MACE-MPA-0 (machine-learned potential) gives Ba2HgIn2O6 (barium mercury indium oxide) [R-3m, #166] (remark: without LO-TO splitting) a maximum zone-center phonon frequency (no LO-TO splitting) of 608 cm⁻¹.

PET-OMAD-S (machine-learned potential) gives MoN (molybdenum nitride) [P63/mmc, #194] (-2.4% biaxial strain in the (0001) plane, other dimensions held) (remark: without LO-TO splitting) a maximum zone-center phonon frequency (no LO-TO splitting) of 671 cm⁻¹.

PBE gives ordered AlSb0.75As0.25 [P-43m, #215] (remark: without LO-TO splitting) a maximum zone-center phonon frequency (no LO-TO splitting) of 342 cm⁻¹.

GFN1-xTB (tight binding) predicts that a 2D sheet of MoSe2 (molybdenum selenide) (-2.4% uniaxial strain in its plane, at right angles to a shortest lattice vector) (remark: without LO-TO splitting) has a maximum zone-center phonon frequency (no LO-TO splitting) of 306 cm⁻¹.

PET-OMat-S+D3(BJ) (machine-learned potential) gives LaAlS3 (lanthanum aluminum sulfide) [I-4m2, #119] (remark: without LO-TO splitting) a maximum zone-center phonon frequency (no LO-TO splitting) of 411 cm⁻¹.

r2SCAN+D3(BJ) gives 1T-PtSe2 [P-3m1] (remark: doubtful: it relaxed to a cell whose proportions differ from the given one's by over 8%; without LO-TO splitting) a maximum zone-center phonon frequency (no LO-TO splitting) of 229 cm⁻¹.

MACE-MPA-0 (machine-learned potential) gives HfMoSi4 (hafnium molybdenum silicide) [F222, #22] (remark: without LO-TO splitting) a maximum zone-center phonon frequency (no LO-TO splitting) of 341 cm⁻¹.

PBEsol predicts that ordered Ga0.5Sc0.5N [R3m, #160] (remark: without LO-TO splitting) has a maximum zone-center phonon frequency (no LO-TO splitting) of 639 cm⁻¹.

In the lab, unstrained Si (diamond cubic, Fd-3m) shows a highest zone-centre phonon of 520 cm⁻¹ (single crystal, micro-Raman). MACE-MPA-0 (machine-learned potential) predicts that β-tin Si [I41/amd] (+3% uniaxial strain along [110]) (remark: without LO-TO splitting) has a maximum zone-center phonon frequency (no LO-TO splitting) of 241 cm⁻¹.

PET-OMat-S (machine-learned potential) gives Sc2In2AlN5 (scandium indium aluminum nitride) [I4mm, #107] (remark: without LO-TO splitting) a maximum zone-center phonon frequency (no LO-TO splitting) of 740 cm⁻¹.

PBEsol gives CaPd2P2 (calcium palladium phosphide) [I4/mmm, #139] (+3% biaxial strain in the (001) plane) (remark: without LO-TO splitting) a maximum zone-center phonon frequency (no LO-TO splitting) of 433 cm⁻¹.

Measurements on C (Fd-3m) find a highest zone-centre phonon of 1331 cm⁻¹ (diamond, Raman). RPBE gives diamond (C) (remark: without LO-TO splitting) a maximum zone-center phonon frequency (no LO-TO splitting) of 1282 cm⁻¹.

PET-MAD-S 1.6 (machine-learned potential) gives ordered Ba0.5Sr0.5In3 [Fm-3m, #225] (remark: without LO-TO splitting) a maximum zone-center phonon frequency (no LO-TO splitting) of 137 cm⁻¹.

PBEsol gives FeRu intermetallic [P4/mmm, #123] (-1% uniaxial strain along [100]) (remark: doubtful; without LO-TO splitting) a maximum zone-center phonon frequency (no LO-TO splitting) of 170 cm⁻¹.

vdW-DF-cx gives Pd2AuAg intermetallic [C2/m, #12] (remark: without LO-TO splitting) a maximum zone-center phonon frequency (no LO-TO splitting) of 208 cm⁻¹.

PBE+D3(BJ) gives HfPtS4 [P2/m] (-2% uniaxial strain along [100]) (remark: without LO-TO splitting) a maximum zone-center phonon frequency (no LO-TO splitting) of 350 cm⁻¹.